{"formula": "K2Co2Si2O7", "sg": "P-31m", "xc": "PBE+U", "enthalpy of formation [eV atom⁻¹]": -2.25}
{"formula": "Sr2HfZrO6", "sg": "P4/mmm", "xc": "revPBE", "m_e* [m0]": 0.51}
{"formula": "TaN", "sg": "P63/mmc", "case": "-3% biaxial strain parallel to (0001)", "xc": "PET-OMat-S (machine-learned potential)", "lowest Γ-point phonon frequency excluding acoustic modes (imaginary reported as negative) [cm⁻¹]": 126.0}
{"formula": "InYAl2N4", "sg": "Cm", "xc": "HSE06@PBE", "calculated smallest valence-to-conduction band gap at the same k-point [eV]": 3.053}
{"formula": "TiSi", "sg": "Cmmm", "case": "+0.5% biaxial strain parallel to (010)", "xc": "DFT (PBEsol)", "lowest Γ-point phonon frequency excluding acoustic modes (imaginary reported as negative) [cm⁻¹]": 151.5}
{"formula": "W2CoAl5", "sg": "P4/mmm", "case": "uniaxial strain ε = +1% along [100]", "xc": "LAK", "D(E) averaged from about 0.2 eV below to about 0.2 eV above E_F [states/eV per atom]": 0.262, "degree of spin polarisation around E_F [%]": -62.62, "maximum local spin moment [μB]": 1.843}
{"formula": "MgCd2ZnTe4", "sg": "Cm", "case": "-2% biaxial strain parallel to (001)", "xc": "DFT (PBE)", "average volume per atom [Å³/atom]": 33.5}
{"formula": "KLaHfTiO6", "sg": "F-43m", "case": "at 6 GPa", "xc": "DFT (r2SCAN)", "remark": "doubtful", "harmonic mean of the directional hole effective masses [m0]": 1.285}
{"formula": "MnP-type NiSi", "sg": "Pnma", "case": "+2.4% biaxial strain in the (100) plane", "xc": "PET-OMAD-S (machine-learned potential)", "strain energy per atom [meV/atom]": 8.588, "average in-plane stress (tensile positive) [GPa]": 4.807}
{"formula": "HfZrTiS6", "case": "isolated sheet", "xc": "DFT (PBE)", "ionization potential [eV]": 6.24}
{"formula": "Pt4Zn3Si3", "sg": "P2/m", "xc": "DFT (PBE)", "D(E) averaged from about 0.2 eV below to about 0.2 eV above E_F [states/eV per atom]": 0.224}
{"formula": "hexagonal CdSe", "measured": "volume = 28.05 Å³/atom (diffraction)", "xc": "DFT (PBEsol)", "average volume per atom [Å³/atom]": 28.3}
{"formula": "Ca2RuNbO6", "sg": "P4/mmm", "case": "external pressure of 1.5 GPa", "xc": "optB88-vdW", "D(E) averaged from about 0.2 eV below to about 0.2 eV above E_F [states/eV per atom]": 0.309, "degree of spin polarisation around E_F [%]": 4.60, "maximum local spin moment [μB]": 0.217}
{"formula": "AuAgIn3", "sg": "C2", "case": "lattice fixed to that of AuAgSn3", "xc": "DFT (PBE)", "remark": "doubtful", "D(E) averaged from about 0.2 eV below to about 0.2 eV above E_F [states/eV per atom]": 0.451}
{"formula": "NiBi2SnO6", "sg": "Cm", "xc": "DFT (PBE)", "remark": "not the ground state; doubtful", "maximum local spin moment [μB]": 1.528}
{"formula": "cubic perovskite CsHgF3", "sg": "Pm-3m", "case": "+2.4% biaxial strain in the (001) plane", "xc": "DFT (PBEsol)", "lowest Γ-point phonon frequency excluding acoustic modes (imaginary reported as negative) [cm⁻¹]": 49.28, "average electronic part of the relative permittivity": 3.305}
{"formula": "InBTeF4", "sg": "F-43m", "xc": "DFT (PBE)", "remark": "doubtful: it includes the strain energy of another functional's geometry", "enthalpy of formation [eV atom⁻¹]": -1.91}
{"formula": "Co3Ni4Al4", "sg": "P3m1", "xc": "DFT-LDA", "average volume per atom [Å³/atom]": 11.4}
{"formula": "CoHg3O4", "sg": "Cm", "xc": "DFT (r2SCAN)", "remark": "doubtful: it includes the strain energy of another functional's geometry", "enthalpy of formation [eV atom⁻¹]": -0.44}
{"formula": "CsPbBr2I", "sg": "P4/mmm", "case": "+0.8% biaxial strain parallel to (100)", "xc": "PET-OMat-S (machine-learned potential)", "remark": "without LO-TO splitting", "ω_max(Γ) [cm⁻¹]": 69}
{"formula": "rock-salt KCl", "sg": "Fm-3m", "case": "at 2 GPa", "measured": "KCl (Fm-3m) at ambient pressure: volume = 31.15 Å³/atom (diffraction)", "xc": "DFT (r2SCAN)", "average volume per atom [Å³/atom]": 28.6}
{"formula": "CdZnSSe", "sg": "P3m1", "case": "-3% biaxial strain parallel to (0001)", "xc": "DFT (PBE)", "m_e* [m0]": 0.10}
{"formula": "B2NP", "sg": "Cm", "case": "+0.75% biaxial strain parallel to (001)", "xc": "DFT (PBEsol)", "average volume per atom [Å³/atom]": 8.7}
{"formula": "Gd2O3", "sg": "P-3m1", "case": "lattice fixed to that of La2O3", "xc": "r2SCAN+rVV10", "maximum local spin moment [μB]": 6.759}